First-principles data

## BaZnOTe (space group No. 186)
hybrid DFT (HSE06) results
computed electronic band gap: 3.0 eV

## SrReF6 (space group No. 225)
DFT (r2SCAN) results
maximum local spin magnetic moment μ_spin within a sphere: 1.49 μ_B

## Zr5Al4 (space group No. 193)
DFT (r2SCAN) results
E_f: -0.5 eV atom⁻¹
observed: formation enthalpy -468 kJ/mol (Knudsen effusion)

## Rb2MnSnO4 (space group I-4)
r²SCAN+U results
average volume of rubidium atoms by Bader partitioning: 25.1 Å3
average volume of manganese atoms by Bader partitioning: 13.0 Å3
average volume of tin atoms by Bader partitioning: 13.9 Å3
average volume of oxygen atoms by Bader partitioning: 18.0 Å3

## Cu3Sn3S8 (space group No. 166)
DFT (r2SCAN) results
total magnetic moment per atom: 0.1 μ_B/atom

## BaSrNI (space group No. 166)
r²SCAN+rVV10 results
5p orbital population per Ba atom (occupied states): 5.9
mean energy of the filled barium 5p states measured from the valence band edge: -12.44 eV
2p orbital population per N atom (occupied states): 4.8
mean energy of the filled nitrogen 2p states measured from the valence band edge: -0.40 eV
5p orbital population per I atom (occupied states): 5.7
mean energy of the filled iodine 5p states measured from the valence band edge: -3.31 eV

## Ba4PdIn (space group No. 15)
DFT (r2SCAN) results
Ba-5d N(EF) per eV per Ba atom: 0.63
Pd-4d N(EF) per eV per Pd atom: 0.048
In-5s N(EF) per eV per In atom: 0.019
In-5p N(EF) per eV per In atom: 0.57

## KAg3Mg4F12 (space group No. 204)
DFT (r2SCAN) results
C11: 146 GPa
C12: 62.9 GPa
C44: 42.2 GPa

## PaNbVO6 (space group P-31c)
r²SCAN+U results
first-neighbor distance r(Nb–O): 2.01 Å
first-neighbor distance r(V–O): 2.10 Å
first-neighbor distance r(Pa–O): 2.20 Å

## Hf2ZrV9 (space group No. 166)
DFT (r2SCAN) results
total ms (with SOC): 0.21 μB per formula unit

## Np2PuScP4 (space group No. 10)
DFT (r2SCAN) results
total magnetic moment per atom: 0.6 μ_B/atom

## MgTaSn (space group No. 129)
DFT (r2SCAN) results
C11: 129 GPa
C12: 107 GPa
C13: 40.9 GPa
C33: 188 GPa
C44: 30.3 GPa
C66: 88.1 GPa